Computed values

- SnMoS4 in P21/m, -1.5% biaxial strain in the (001) plane, other dimensions held: vdW-DF-C09 D(E) averaged from about 0.4 eV below to about 0.4 eV above E<sub>F</sub> 0.244 states/eV per atom
- InAl<sub>2</sub>N<sub>3</sub> in Cc, No. 9, -0.75% biaxial strain in the (001) plane: HSE06@PBE calculated E<sub>gap</sub> 3.3 eV
- PdTeSe in P2<sub>1</sub>/c, No. 14, +1.6% uniaxial strain along [001]: GGA-PBE lattice parameter a 6.615 Å, length of lattice vector b 6.362 Å, length of lattice vector c 6.601 Å, ρ 7.484 g/cm³, mean NN distance 2.602 Å, smallest first-neighbour distance of tellurium 2.689 Å
- ordered Hf<sub>0.5</sub>Zr<sub>0.5</sub>O<sub>2</sub> in R-3m, No. 166: GGA-PBE calculated E<sub>gap</sub> 3.4 eV
- LiAsF<sub>6</sub> in R-3, No. 148, -0.8% biaxial strain in the (0001) plane: r²SCAN (remark: doubtful: the pseudopotential, basis or grid may have caused an error) strain energy per atom 0.657 meV/atom, average in-plane normal stress (+ tensile, − compressive) -0.378 GPa
- Mg3Zn5Te8 in Pm: GGA-PBEsol direction-averaged hole mass m<sub>h</sub> (harmonic mean) 0.273 m0, relative energy taking the Pmm2 atomic ordering with 54% unlike-species pairs as zero -3.091 meV/atom
- ordered Ge<sub>0.25</sub>Si<sub>0.75</sub> in Cm, No. 8, -1.5% uniaxial strain along [100]: GGA-PBEsol calculated E<sub>gap</sub> 0.3 eV
- beta-quartz SiO<sub>2</sub>, +3% uniaxial strain along [1-100]: GGA-PBE V/N 14 Å^3/atom [observed: unstrained SiO2 (P6222): volume 13.23 Å³/atom (diffraction)]
- Cr<sub>5</sub>Te<sub>8</sub> in P-3m1, No. 164, at 2 GPa: PET-OMat-S (machine-learned potential) V/N 24 Å^3/atom
- monoclinic Cr<sub>3</sub>Se<sub>4</sub> in C2/m, No. 12, +1% uniaxial strain along [010]: LDA D(E) averaged from about 0.2 eV below to about 0.2 eV above E<sub>F</sub> 0.423 states/eV per atom, spin polarization around the Fermi energy 21.19 %, largest single-site spin moment (m<sub>max</sub>) 3.378 μB, strain energy per atom 0.614 meV/atom, σ (uniaxial, tension positive) 1.069 GPa [observed: unstrained Cr3Se4 (C2/m): ordered moment 3 μB (for Cr, 4.2 K, Cr II site)]
- RuNiCu in Fmm2: GGA-PBE D(E) averaged from about 0.2 eV below to about 0.2 eV above E<sub>F</sub> 1.452 states/eV per atom, mean carrier speed at the Fermi energy 2.518 10⁵ m/s
- cubic BaTiO3 in Pm-3m, +1.2% biaxial strain in the (111) plane: rSCAN V/N 13 Å^3/atom [observed: unstrained BaTiO3 (Pm-3m): volume 13.61 Å³/atom (diffraction)]
- Zn4SeTe3 in P-4m2: HSE06@PBE calculated minimum direct band gap 2.053 eV
- PtAl<sub>3</sub> in P2/m, No. 10: GGA-PBE average distance from the Al site to its first coordination shell 3.023 Å
- Cs<sub>2</sub>NaAuCl<sub>6</sub> in I4/mmm, No. 139, +2.4% biaxial strain in the (110) plane, other dimensions held: PBE+D3(BJ) conduction-band effective mass 1.71 m0
- Zr<sub>2</sub>Mo<sub>5</sub>CrN<sub>8</sub> in P2/m, No. 10: r²SCAN calculated E<sub>gap</sub> 0.0 eV
- ScAlBi<sub>2</sub> in R-3m, No. 166: PET-OMAD-S (machine-learned potential) G<sub>H</sub> 21.57 GPa, Hill-averaged Young's modulus 57.51 GPa, elastic stiffness coefficient c<sub>11</sub> 79.87 GPa, elastic stiffness coefficient c<sub>12</sub> 39.80 GPa, elastic stiffness coefficient c<sub>13</sub> 49.67 GPa, elastic stiffness coefficient c<sub>33</sub> 78.62 GPa
- ordered W<sub>0.5</sub>Mo<sub>0.5</sub>SSe in P-6m2, No. 187, -1% biaxial strain in the (0001) plane: r2SCAN+D3(BJ) (remark: without LO-TO splitting) maximum zone-center phonon frequency (no LO-TO splitting) 468 cm-1
- Cr<sub>2</sub>O<sub>3</sub> in R-3c, No. 167, -1% biaxial strain in the (0001) plane: GGA-PBEsol calculated E<sub>gap</sub> 1.3 eV [observed: unstrained Cr2O3 (R-3c): band gap 3.3 eV (crystalline)]
- ilmenite-type LiAsO<sub>3</sub> in R-3, No. 148: GGA-PBE calculated minimum direct band gap 3.916 eV
- Sc<sub>5</sub>InN<sub>6</sub> in P2/m, No. 10: GGA-PBE lowest optical-branch frequency at the BZ center (negative for an imaginary mode) 119.8 cm-1
- hcp Pd: TPSS D(E) averaged from about 0.2 eV below to about 0.2 eV above E<sub>F</sub> 2.291 states/eV per atom, mean carrier speed at the Fermi energy 2.496 10⁵ m/s
- MoReS<sub>2</sub>Se<sub>2</sub> in P3m1, No. 156: LDA (remark: doubtful: it includes the strain energy of another functional's geometry) E<sub>form</sub> -0.6 eV atom⁻¹
- Cd3Cu3P4 in P-42m, at 6 GPa: GGA-PBE calculated E<sub>gap</sub> 0.0 eV